Crystal  Symmetry  Theory  Remark  E_form [eV atom⁻¹]  experimental value
Mg2GeO4  Fd-3m  PBEsol  -  -2.45  -
Mg2CdN2  C2/m  r2SCAN+rVV10  -  -0.47  -
B2 VRu  -  SCAN+rVV10  -  -0.34  -
lanthanum oxide iodide  P4/nmm, no. 129  HSE06+D3(BJ)  doubtful: it includes the strain energy of another functional's geometry  -3.21  -
ZrTaNb4N6  P-6m2, no. 187  r²SCAN  -  -1.38  -
MgSnZn2Te4  I-4, no. 82  r2SCAN+rVV10+SOC  -  -0.44  -
Sc3Ir2Ni  Cmmm, no. 65  r2SCAN+rVV10  -  -0.91  -
LiMgPtAs  F-43m, no. 216  PBEsol  -  -0.59  -
NbNi3  P6_3/mmc, no. 194  HSE06  doubtful: it includes the strain energy of another functional's geometry  -0.21  NbNi3 (Pmmn): formation enthalpy -130 kJ/mol (give or take 0.049, by calorimetry)
Y3SeS2  P-3m1, no. 164  PET-OMAD-S (machine-learned potential)  -  -2.06  -
rhenium selenide sulfide  P2/m, no. 10  rVV10  -  -0.39  -
HfNiP  P6_3/mmc, no. 194  PET-OMat-S (machine-learned potential)  -  -1.08  -
Nb4InZnC2  P-6m2, no. 187  WC  doubtful: it includes the strain energy of another functional's geometry  -0.47  -
Au2GeSTe2  P3m1, no. 156  r²SCAN  -  0.02  -
CrMoNi8  P4/m, no. 83  LDA  doubtful: it includes the strain energy of another functional's geometry  -0.07  -
ZrTiSnSe6  P3m1, no. 156  LDA  doubtful: it includes the strain energy of another functional's geometry  -0.90  -
BeZnSnSiAs4  I-4, no. 82  PET-MAD-S 1.6+D3(BJ) (machine-learned potential)  -  -0.25  -
Ti5Cu  Cmmm, no. 65  PET-MAD-S 1.6 (machine-learned potential)  -  0.02  -
Mg2Si2GeO8  C2, no. 5  r2SCAN+D3(BJ)-ATM  -  -2.72  -
chalcopyrite BeGeAs2  -  PET-OMat-S+D3(BJ) (machine-learned potential)  -  -0.14  -
CuGa3As2Se2  P-4m2  rev-vdW-DF2  -  -0.38  -
Ga2AlN2P  P3m1, no. 156  vdW-DF-cx  -  -0.54  -
Ta3PtN  Pm-3m, no. 221  HSE06  -  -0.76  -
zirconium orthogermanate  I-4m2, no. 119  RPA@r2SCAN  -  -2.61  -
YIn4As5  I-4m2  r²SCAN  doubtful: two programs disagree under PBEsol  -0.54  -
ordered ZnGe0.5Si0.5Sb0.5As1.5  P1, no. 1  MACE-MPA-0 (machine-learned potential)  -  -0.12  -
InAsO3  R3m, no. 160  LDA  -  -1.59  -
ordered AlTe0.5Se0.5  C2, no. 5  r²SCAN  -  -0.31  -
LaFeMnSi2  I-4m2, no. 119  MACE-MPA-0 (machine-learned potential)  -  -0.59  -
ordered GeS1.5Se0.5  Pm, no. 6  r2SCAN+rVV10  -  -0.30  -
Zr4ZnGa  I422, no. 97  r²SCAN  -  -0.36  -
Sr2AuO2Cl  R-3m, no. 166  vdW-DF2  -  -2.48  -